{"compound": "monoclinic Ti₄GaSn", "space_group": "C2/m", "method": "GGA-PBEsol", "calculated band gap Eg [eV]": 0.0}
{"compound": "monoclinic Ba₃Sr₂SnS₆", "space_group": "C2", "method": "r2SCAN meta-GGA", "remark": "doubtful", "electron effective mass [m_e]": 0.48}
{"compound": "CaYNi2", "space_group": "P4/mmm", "system": "on the lattice of CaYPt2", "method": "r2SCAN meta-GGA", "average DOS within approximately ±0.2 eV of the Fermi level [states/eV per atom]": 0.600, "average Fermi velocity [10⁵ m/s]": 4.552}
{"compound": "orthorhombic CsRbLi₂I₄", "space_group": "Imm2", "method": "r2SCAN+D3(BJ)-ATM", "remark": "doubtful", "hole effective mass (harmonic mean over directions) [m_e]": 0.993}
{"compound": "ScGa4N5", "space_group": "I-4m2", "method": "GGA-PBEsol", "Debye temperature from elastic constants [K]": 537.9}
{"compound": "rhombohedral Cd₂Zn₅Se₇", "space_group": "R3m", "method": "GGA-PBEsol", "lowest optical phonon frequency at Γ (imaginary shown as negative) [cm^-1]": 23.40}
{"compound": "D03-ordered triiron aluminide", "system": "+2% biaxial strain in the (001) plane", "method": "r2SCAN+SOC", "average DOS within approximately ±0.2 eV of the Fermi level [states/eV per atom]": 0.585, "maximum local spin moment [μB]": 2.584, "highest atom-resolved orbital moment mL in absolute value [μB]": 0.048, "lab value": "unstrained Fe3Al (ordered bcc, Fm-3m): ordered moment = 2.14 μB (for Fe, Fe site with eight Fe neighbours)"}
{"compound": "tetragonal Na₂AlH₅", "space_group": "P4/mmm", "method": "GGA-PBEsol", "B0 [GPa]": 25}
{"compound": "rhombohedral Ga₅B₂As₄Sb₃", "space_group": "R3m", "method": "r2SCAN meta-GGA", "ρ_calc [g/cc]": 5.460, "avg. NN distance rNN [Å]": 2.373, "a-axis lattice constant [Å]": 3.980, "length of lattice vector c [Å]": 68.84, "average B-site bond length (4 nearest neighbors) [Å]": 2.340}
{"compound": "orthorhombic Ag₅Pt", "space_group": "Pmmm", "method": "MACE-MPA-0 (machine-learned potential)", "B0 [GPa]": 100}
{"compound": "monoclinic Ca₃Hf₂ZrN₆", "space_group": "C2/m", "method": "HSE06 hybrid DFT", "ρ_calc [g/cc]": 6.916, "avg. NN distance rNN [Å]": 2.297, "a-axis lattice constant [Å]": 5.691, "b lattice parameter [Å]": 9.857, "length of lattice vector c [Å]": 5.899, "β (conventional cell) [degrees]": 108.8}
{"compound": "tetragonal ordered In₀.₂₅Al₀.₇₅As", "space_group": "I4̄2m", "system": "on the lattice of InAl3P4", "method": "mBEEF", "calculated minimum direct band gap [eV]": 1.924}
{"compound": "hexagonal BaPt₃Si₂", "space_group": "P6/mmm", "method": "LAK", "remark": "doubtful: it includes the strain energy of another functional's geometry", "ΔEf [eV atom⁻¹]": -0.8}
{"compound": "rhombohedral Mg₂AsH", "space_group": "R3̄m", "system": "on the lattice of Mg2PH", "method": "HSE06 hybrid DFT", "calculated minimum direct band gap [eV]": 3.286}
{"compound": "rhombohedral In₃Al₂P₃N₂", "space_group": "R3m", "method": "PET-OMat-S+D3(BJ) (machine-learned potential)", "remark": "without LO-TO splitting", "highest-frequency Γ mode without LO–TO splitting [cm^-1]": 678}
{"compound": "Mg3Sc3Zn2Al", "space_group": "P-62m", "system": "on the lattice of Mg3Y3Zn2Al", "method": "DFT-LDA", "average DOS within approximately ±0.2 eV of the Fermi level [states/eV per atom]": 0.648}
{"compound": "cubic germanium nitride (Ge₃N₄)", "space_group": "I4̄3d", "method": "MS-PBEl", "ΔEf [eV atom⁻¹]": 0.1, "lab value": "Ge3N4 (phase not stated): formation enthalpy = -15.1 kcal/mol (298 K)"}
{"compound": "triclinic WRu₂", "space_group": "P1̄", "method": "HSE06 hybrid DFT", "calculated band gap Eg [eV]": 0.0}
{"compound": "BeO", "space_group": "F-43m", "method": "AM05", "mean electronic dielectric constant ε∞": 3.125, "long-wavelength refractive index n∞ averaged over polarisation directions": 1.768, "optical anisotropy Δn (ne − no)": 0.000, "lab value": "BeO (bromellite, P63mc): size of the birefringence = 0.015 (at 589 nm); BeO (hexagonal, P63mc): refractive index = 1.719 (293 K); BeO (wurtzite, P63mc): electronic permittivity = 2.95"}
{"compound": "tetragonal Sc₄CS₃", "space_group": "I4/mmm", "method": "r2SCAN meta-GGA", "average DOS within approximately ±0.2 eV of the Fermi level [states/eV per atom]": 0.361}
{"compound": "Cd2MgSTe2", "space_group": "Cm", "method": "r2SCAN meta-GGA", "calculated minimum direct band gap [eV]": 1.510}
{"compound": "WP2", "space_group": "C2/m", "method": "GGA-PBEsol", "remark": "without LO-TO splitting", "highest-frequency Γ mode without LO–TO splitting [cm^-1]": 490, "lab value": "highest zone-centre phonon = 508 cm⁻¹ (single crystal, Raman scattering)"}
{"compound": "trigonal Ta₂Re₂S₇Se", "space_group": "P3m1", "method": "HSE06+D3(BJ)", "calculated band gap Eg [eV]": 0.0}
{"compound": "monoclinic Na₃Ag₂AuF₆", "space_group": "C2/m", "system": "-0.8% biaxial strain in the (001) plane", "method": "r2SCAN meta-GGA", "remark": "without LO-TO splitting", "highest-frequency Γ mode without LO–TO splitting [cm^-1]": 516}